DFT results

When unstrained GeO2 (P3121) is measured, the highest zone-centre phonon is 960 cm⁻¹ (Raman). When alpha-quartz GeO2 [P3221] (+1.5% uniaxial strain along [1-100]) is calculated with GGA-PBEsol (remark: without LO-TO splitting), the top zone-centre optical mode is 904 cm-1.
When ordered Ga0.75Al0.25As0.5Sb0.5 [R3m, rhombohedral] is calculated with MACE-MPA-0 (machine-learned potential) (remark: without LO-TO splitting), the top zone-centre optical mode is 335 cm-1.
In experiments on unstrained InGaP2 (alloy, F-43m), the highest zone-centre phonon is 372 cm⁻¹ (infrared transmission). When CuAu-ordered InGaP2 [P-4m2] (+1.5% uniaxial strain along [110], other dimensions held) is calculated with PET-OMat-S (machine-learned potential) (remark: without LO-TO splitting), the top zone-centre optical mode is 318 cm-1.
We ran GGA-PBE on Cs3Cl2Br [P-6m2] (remark: without LO-TO splitting) and found that its top zone-centre optical mode is 136 cm-1.
We ran GGA-PBE on WO3 (tungsten trioxide) [Pm-3m, cubic] (remark: without LO-TO splitting) and found that its top zone-centre optical mode is 548 cm-1.
We ran PET-OMat-S (machine-learned potential) on BaZn2B2 [I4/mmm] (remark: without LO-TO splitting) and found that its top zone-centre optical mode is 422 cm-1.
When TiYAl2O6 [R32, rhombohedral] is calculated with SevenNet-l3i5 (machine-learned potential) (remark: without LO-TO splitting), the top zone-centre optical mode is 740 cm-1.
When Al2PAs [R3m] (+2% biaxial strain in the (0001) plane, other dimensions held) is calculated with GGA-PBEsol (remark: without LO-TO splitting), the top zone-centre optical mode is 402 cm-1.
We ran SevenNet-0+D3(BJ) (machine-learned potential) on ordered InGa0.5Al0.5O3 [R3, rhombohedral] (remark: without LO-TO splitting) and found that its top zone-centre optical mode is 636 cm-1.
We ran GGA-PBE on KAlHf2O6 [Fm-3m, cubic] (remark: without LO-TO splitting) and found that its top zone-centre optical mode is 849 cm-1.
We ran GGA-PBEsol on A15 Mo3Si [Pm-3n] (remark: without LO-TO splitting) and found that its top zone-centre optical mode is 340 cm-1.
We ran GGA-PBE on ordered Cd0.5Zn0.5Te [R3m, rhombohedral] (on the lattice of HgZnTe2) (remark: without LO-TO splitting) and found that its top zone-centre optical mode is 163 cm-1.